First-principles data

formula & space group & case & lab value & theory & remark & result \\
\hline
Si2N2O & Cmc21 & - & - & PET-OMat-S (machine-learned potential) & - & direction-averaged lattice contribution to the thermal conductivity at 300 K 68.56 W m⁻¹ K⁻¹; Tr(κL)/3 at 300 K with zero isotopic mass variance 69.60 W m⁻¹ K⁻¹ \\
Ge2 Ir1 Mg4 Pd1 & P-6m2 & - & - & PBEsol & without LO-TO splitting & highest optical phonon frequency at Γ 326 cm⁻¹ \\
K2SeI4 & I4/mmm & +1.12% shear strain between [001] and [110] & - & HSE06 & - & calculated band-gap energy 2.2 eV \\
Ag1 La2 Si1 & Pmmm & - & - & PBEsol & - & Poisson's ratio (Voigt–Reuss–Hill average) 0.338; longitudinal wave velocity of the polycrystalline aggregate 3.647 km/s; speed of sound (shear waves, polycrystal) 1.803 km/s; θD from the mean sound velocity 205.8 K \\
F6 Sc1 Y1 & Fm-3m & - & - & PBEsol & without LO-TO splitting & highest optical phonon frequency at Γ 611 cm⁻¹ \\
YPt2Al & R-3m & - & - & PET-MAD-S 1.6 (machine-learned potential) & - & frequency of the lowest Γ-point optical mode (negative values denote imaginary frequencies) 117.4 cm⁻¹ \\
Al3 Au2 Ba1 & P6/mmm & - & - & r2SCAN & - & formation enthalpy -0.5 eV per atom \\
ZnAgGaTe3 & Cm & - & - & HLE16 & doubtful & hole effective mass (harmonic mean over directions) 0.858 m_0 \\
Ag1 Ga1 Pt2 & I4/mmm & in the MgPt2Ga lattice & - & r2SCAN & - & density of electronic states g(E) within roughly 0.2 eV on either side of the Fermi level 0.241 states/eV per atom; mean Fermi speed 10.42 10⁵ m/s; direction-averaged Drude plasma frequency 7.214 eV; intraband plasma frequency ωp (E ∥ ab) 6.420 eV; free-carrier plasma energy in the c direction 8.584 eV; ρ × λ (directional average) 10.80 10⁻¹⁶ Ω m² \\
Cu2 Ge2 Nd1 & I4/mmm & - & - & rMS-RPBEl & - & cell volume per atom 17 A^3/atom \\
Ge1 Pd1 Ti1 & P-62m & - & - & HSE06 & without LO-TO splitting & highest optical phonon frequency at Γ 265 cm⁻¹ \\
Fe1 H6 Mg2 & Fm-3m & - & volume 7.38 Å³/atom (diffraction) & PBEsol & - & cell volume per atom 7 A^3/atom \\